Calculated properties

[DFT-PBEsol] OsCe2LiO6 [P21/c]: net spin moment = 0.10 μ_B/atom
[GLLB-SC] CaC2 [I4/mmm], -2.4% (110) biaxial strain: harmonic average of the effective mass of holes over crystal directions = 2.433 mₑ
[PET-OMat-S (machine-learned potential)] VPd3 [Pm-3m], +3% uniaxial strain along [001]: mean atomic volume = 14.9 Å³ per atom [observed: unstrained VPd3 (I4/mmm): volume = 14.34 Å³/atom (diffraction)]
[DFT-HSE06] ZrSeTe [P3m1]: calculated bandgap energy = 0.00 eV
[PBE0] HfPbO3 [Ima2], under +1.5% shear between [001] and [010]: calculated bandgap energy = 3.88 eV [observed: unstrained HfPbO3 (perovskite, Pbam): band gap = 3.4 eV (optical measurement)]
[DFT-r2SCAN] Al3Ag7 [C2/m], under +1.5% shear between [001] and [010]: mean distance to the closest neighbouring atom = 2.781 Å, distance from aluminum to the closest atom in its first coordination shell = 2.768 Å, longest Al–neighbour distance in the first coordination sphere = 2.982 Å
[rev-vdW-DF2] WPbS2Se2 [P-3m1]: mean atomic volume = 22.2 Å³ per atom
[PET-OMat-S (machine-learned potential)] LaY2B6 [R-3m]: mean atomic volume = 12.8 Å³ per atom
[DFT-PBEsol] TiTa3C4 [Pm-3m]: density of electronic states g(E) within roughly 0.2 eV on either side of the Fermi level = 0.294 states/eV per atom
[DFT-r2SCAN] Ga4AlNSb4 [R3m]: formation enthalpy = -0.04 eV/atom
[DFT-PBEsol] In2Sb2STe5, freestanding sheet, keeping the Bi2Sb2STe5 lattice (remark: doubtful): work function = 5.01 eV
[PET-MAD-S 1.6 (machine-learned potential)] Cd4PbSe5 [I4/mmm]: mean atomic volume = 24.3 Å³ per atom
[DD-r2SCANH] C18H14N2S4 [P21/c], +0.5% biaxial strain in the (100) plane: calculated bandgap energy = 3.91 eV
[DFT-r2SCAN] MnRuCo3Ni3 [Amm2] (remark: doubtful: it includes the strain energy of another functional's geometry): formation enthalpy = 0.02 eV/atom
[DFT-r2SCAN] HgZnSe2 [Cm], Cm order with 54% unlike pairs: harmonic average of the effective mass of holes over crystal directions = 0.117 mₑ
[vdW-DF2] BiIn2IrO8 [Cmmm], +1.6% (001) biaxial strain: density of electronic states g(E) within roughly 0.4 eV on either side of the Fermi level = 0.263 states/eV per atom, spin polarization near E_F = 14.62 %, maximum spin magnetic moment on a single atom = 0.824 μ_B
[MACE-MPA-0 (machine-learned potential)] Cu3CaO4 [Cmmm], [010] axis strained by -1.5%, remaining dimensions unchanged: E_strain = 2.912 meV per atom, uniaxial tensile stress (negative in compression) = -5.119 GPa
[HSE12] ScSeF [P63mc]: m_e* = 1.29 mₑ
[DFT-HSE06] PdGeS [Pca21], +1.5% biaxial strain in the (010) plane, other dimensions held: calculated bandgap energy = 0.41 eV
[DFT-HSE06] TiMnF6 [P-1], -2% (010) biaxial strain (remark: doubtful): m_e* = 5.22 mₑ
[PET-MAD-S 1.6+D3(BJ) (machine-learned potential)] Cd6S2SeTe3 [P3m1], -2.4% (10-10) biaxial strain: E_strain = 6.921 meV per atom, average of the two in-plane principal stresses (tension taken as positive) = -1.524 GPa
[DFT-PBEsol] AgF, freestanding sheet, +2% in-plane biaxial strain: work function = 7.07 eV
[DFT-HSE06] NiCo3Fe3 [I4mm]: net spin moment = 2.18 μ_B/atom
[DFT-PBEsol] Zn2PdK2Cl8 [C2/m]: mean atomic volume = 28.2 Å³ per atom